DFT results

With HSE06, we obtain for monoclinic B2F10Li3Na (C2/m, #12) ((001) biaxial strain, ε = -0.5%) (remark: without LO-TO splitting) a top zone-centre optical mode of 1116 1/cm. With r²SCAN, we obtain for tetragonal FeMnZn4 (P4/mmm, #123) (ε_[100] = +1.6%, uniaxial) a cell parameter along the c axis of 10.99 angstrom, a mass per unit volume of 7.525 g/cc, a mean nearest-neighbour distance of 2.651 angstrom, a shortest Mn–neighbor distance in the first coordination shell of 2.697 angstrom, a d_max from Mn to its first coordination shell of 2.754 angstrom and a mean ε_trans of -0.499 %. With HSEsol, we obtain for C54-Si2Ti ((100) biaxial strain, ε = +0.8%) a calculated energy band gap of 0.00 eV. As measured, unstrained Si2Ti (face-centred orthorhombic, Fddd) has a band gap of 0 eV (a metal, no gap). Calculations on monoclinic Ga2S3SeZn (Cm, #8) with GGA-PBEsol yield a B0 of 49 GPa. With r2SCAN+D3(BJ), we obtain for trigonal PtSnTe6Ti (P3m1, #156) an E_f of -0.45 eV atom⁻¹. Calculations on tetragonal OPb5Sb2Te (P4/mmm, #123) with LDA yield an atomic volume of 28.7 Å³ per atom. Calculations on monoclinic BaCaLaNbO6 (Cm, #8) with GGA-PBEsol yield an atomic volume of 14.9 Å³ per atom. With MGGAC, we obtain for monoclinic S4Sc4SeTe (C2/m, #12) (remark: doubtful) a hole effective mass mh* harmonically averaged over directions of 0.685 m0. Calculations on wurtzite-kesterite Cu2S4SiZn with r²SCAN yield a calculated lowest direct bandgap of 2.134 eV. As measured, Cu2S4SiZn (wurtz-stannite, Pmn21) has a smallest direct gap of 3.48 eV (single crystal, E parallel to c, extrapolated to 0 K, piezoreflectance). Calculations on tetragonal CdSnTe4Tl2 (I-42m, #121) with PET-OMat-S (machine-learned potential) yield a minimum optical phonon frequency ω_min at the Γ point (imaginary modes negative) of 18.81 1/cm. With optB88-vdW, we obtain for Mg2Zn4S2Te3Se (C2) an electron effective mass of 0.13 m0. With GGA-PBEsol, we obtain for Ni2PtAg3Bi6 (R-3) (+1% biaxial strain in the (0001) plane) an atomic volume of 22.8 Å³ per atom. With vdW-DF2, we obtain for orthorhombic Al2Co3Ge (Cmmm, #65) (lattice fixed to that of Co3Ga2Ge) an electronic DOS in a window of about ±0.2 eV centered on the Fermi energy of 0.452 states/eV per atom, a spin polarisation of the electronic states near the Fermi level of 45.14 % and a largest local spin magnetic moment μ_spin of 0.601 Bohr magnetons. Calculations on tetragonal Ca2OTe (P4/nmm, #129) with GGA-PBEsol yield a B0 of 57 GPa. With r²SCAN, we obtain for trigonal H6InLiRu (P312, #149) a lattice parameter along the a axis of 4.651 angstrom, a cell parameter along the c axis of 4.748 angstrom, a mass per unit volume of 4.272 g/cc and a mean nearest-neighbour distance of 1.774 angstrom. With HLE17, we obtain for tetragonal FeI4Li (I-4, #82) (remark: not the ground state) a calculated energy band gap of 1.09 eV. With r2SCAN+D3(BJ), we obtain for tetragonal GeRu2Zr (P4/mmm, #123) an electronic DOS in a window of about ±0.4 eV centered on the Fermi energy of 0.206 states/eV per atom. With PBEsol+SOC, we obtain for tetragonal CdCrSn (P4/nmm, #129) a magnetization M of 0.00 μB/atom. Calculations on trigonal PtS6SnTi (P3m1, #156) ([1-100]–[11-20] shear strain: +5.4%) with rVV10 (remark: doubtful: the cells may differ in a second way, such as a distortion that only some of them made, so their differences needn't come from the stated change; without LO-TO splitting) yield a top zone-centre optical mode of 351 1/cm. With HSE06, we obtain for orthorhombic Li3Se2TaTe2 (Cmm2, #35) (ε_[010] = +0.75%, uniaxial) a calculated energy band gap of 2.80 eV. With r2SCAN+D3(BJ)+SOC, we obtain for 2H-VS2 (P63/mmc) a magnetization M of 0.32 μB/atom. With PET-OMAD-S (machine-learned potential), we obtain for CuSbS (C2/m) (at 3 GPa) an atomic volume of 19.0 Å³ per atom. Calculations on trigonal CaF6Sn (P312, #149) with r²SCAN yield an atomic volume of 15.2 Å³ per atom. Calculations on tetragonal GeMg4Se5 (I4/m, #87) ((001) biaxial strain, ε = +1%) with GGA-PBEsol yield a calculated lowest direct bandgap of 1.341 eV. Calculations on D1a MoNi4 with r²SCAN yield an intrinsic resistivity at 300 K of 33.6 μΩ·cm. In the lab, MoNi4 (I4/m) shows a resistivity of 48 μΩ cm (298 K). Calculations on tetragonal Cl2Cs2I2Mg (I4/mmm, #139) with GGA-PBEsol yield a Voigt–Reuss–Hill shear modulus of 7.38 GPa, a Young's modulus E in the Hill approximation of 19.26 GPa, an elastic stiffness constant C11 of 32.05 GPa, an elastic stiffness constant C12 of 17.35 GPa, an elastic stiffness constant C13 of 6.35 GPa and an elastic stiffness constant C33 of 26.88 GPa. With r2SCAN+D3(BJ), we obtain for rhombohedral LaNbO6Sr2 (R-3, #148) a minimum optical phonon frequency ω_min at the Γ point (imaginary modes negative) of 61.65 1/cm, an ε∞ (isotropic average) of 4.288, a zero-frequency electronic refractive index (directional average) of 2.071 and a linear birefringence (e-ray index minus o-ray index) of -0.021. Calculations on rhombohedral Al3As2Bi5In4 (R3m, #160) with PET-OMat-S (machine-learned potential) yield an atomic volume of 34.2 Å³ per atom. Calculations on monoclinic AgBS2 (C2/c, #15) ((001) biaxial strain, ε = -1%) with ωB97X yield a calculated lowest direct bandgap of 7.684 eV. With rVV10, we obtain for Hf2TiSe6 (R-3) an elastic stiffness constant C44 of 11.67 GPa and a Poisson's ratio (Voigt–Reuss–Hill average) of 0.240. Calculations on Zr2PdSb3 (P-4m2) (+3% biaxial strain in the (001) plane, other dimensions held) with PET-OMat-S (machine-learned potential) yield an energy relative to the unstrained structure of 23.97 meV per atom and a half-trace of the in-plane stress tensor (compression negative) of 5.294 GPa. With r²SCAN, we obtain for CaBeSe2 (I-42d) a hole effective mass mh* harmonically averaged over directions of 0.480 m0.